DFT results

r2SCAN predicts that rhombohedral InYTe2 (space group R-3m, No. 166) has a density of 5.59 g/cm³, an energy above competing phases of 22 meV/atom and a cohesive energy of 3.92 eV/atom.
PBEsol predicts that orthorhombic Sn5GaNiY2 (001) (space group Amm2, No. 38) (nonmagnetic calculation) has a surface energy of 0.9 J/m².
r2SCAN+U predicts that RhMo7(P2O7)8 (space group P-1) has an energy of formation of -2.3 eV per atom.
r2SCAN predicts that orthorhombic GaZrGe (010) (space group Cmcm, No. 63) (remark: on (010), next to Ge and Zr) has a barrier to splitting gaseous H2 in r2SCAN of 0.72 eV, a barrier to splitting adsorbed H2 in r2SCAN of 1.00 eV, a transition-state energy for splitting H2 in r2SCAN of 0.72 eV and an energy of H2's fragments side by side in r2SCAN of 0.66 eV.
r2SCAN+U gives orthorhombic Mo2V2O11 (space group Pnma, No. 62) a volume of 15 Å³ per atom.
r2SCAN gives tetragonal spinel Cu2GeO4 a mass that the first step gives off as O2 of 12.1 %.
r2SCAN+rVV10 gives orthorhombic HgMg2Te3 (space group Cmc2_1, No. 36) a net moment of 0.0 μB per atom.
HSE06 gives orthorhombic CaB2C6 (space group Fmm2, No. 42) a calculated least direct gap of 1.04 eV, a density of 2.17 g/cm³ and an energy above competing phases of 42 meV/atom.
r2SCAN gives trigonal Pb2Ag5O6 (space group P-31m, No. 162) a volume of 15 Å³ per atom. Experiment gives it a volume of 15.03 Å³/atom (diffraction).
HSE06 predicts that rhombohedral Sc4Sr3O9 (space group R3, No. 146) has a calculated band gap of 5.1 eV.
PBEsol gives Cr3Si-type SnMo3 a bulk modulus of 236 GPa.
r2SCAN gives tetragonal AlPa3 (space group I4/mmm, No. 139) a surface energy of the lowest termination of the easiest face of 1.52 J/m² and a work function of the lowest termination of the easiest face of 3.57 eV.
r2SCAN predicts that orthorhombic Cu2TlO2 (space group Pbcm, No. 57) has a density of 7.94 g/cm³, an energy above competing phases of 56 meV/atom and a cohesive energy of 3.73 eV/atom.
r2SCAN+rVV10 predicts that a neutral vacancy on the In sublattice (VIn) in rhombohedral InYSe2 (space group R-3m, No. 166) (at the In-rich extreme) has a defect formation energy of -0.1 eV.
r2SCAN+rVV10 predicts that monoclinic SrGe3S4 (space group Pm, No. 6) has a binding energy of a hydrogen-like donor of 11.0 meV, an orbital radius of a hydrogen-like donor of 27.7 Å and a static permittivity that screens a point charge of 22.5.
the study of adsorption in HSE06+D4 (starting from r2SCAN's structures) gives the (001) surface of Zr3Ge (space group P42/n) an adsorption energy of O by HSE06+D4 of -3.80 eV.
r2SCAN predicts that orthorhombic InY3Te6 (space group Pnnm, No. 58) has a calculated band gap of 0.6 eV.
r2SCAN predicts that Sc6TeO12 (space group R-3) has a hole self-trapping energy of 0.67 eV, a depth of the self-trapped hole's level of 1.96 eV and a depth of the level of a hole self-trapped on O of 1.96 eV.
r2SCAN+U predicts that rhombohedral Ni4MgO8 (0001) (space group R-3m, No. 166) (remark: with the H2O split) has an adsorption energy of H2O on a metal or metalloid ion of -1.89 eV and an adsorption energy of H2O on a metal or metalloid ion less that of NH3 of -0.12 eV.
r2SCAN gives tetragonal Pt5TiSb (space group P4/mmm, No. 123) a volume of 17 Å³ per atom.
r2SCAN gives Ni2Rh13 (space group P-1) a largest atomic moment of 1.03 μB, a magnetisation of 0.68 T, a size of the spin polarisation at Fermi level of 10 % and a lead of parallel spins over the best other order of 6 meV per magnetic atom.
r2SCAN predicts that tetragonal InRh5Mg4 (space group P4/mmm, No. 123) has a density of 7.99 g/cm³, an energy above competing phases of 20 meV/atom, a cohesive energy of 4.14 eV/atom and a states at Fermi level of 0.41 per eV per atom.
PBEsol gives tetragonal VHfGe (space group I4/mmm, No. 139) an energy of formation of -0.7 eV per atom.
r2SCAN gives EuRuIn5 (space group P4/mmm) a bulk modulus of 68 GPa.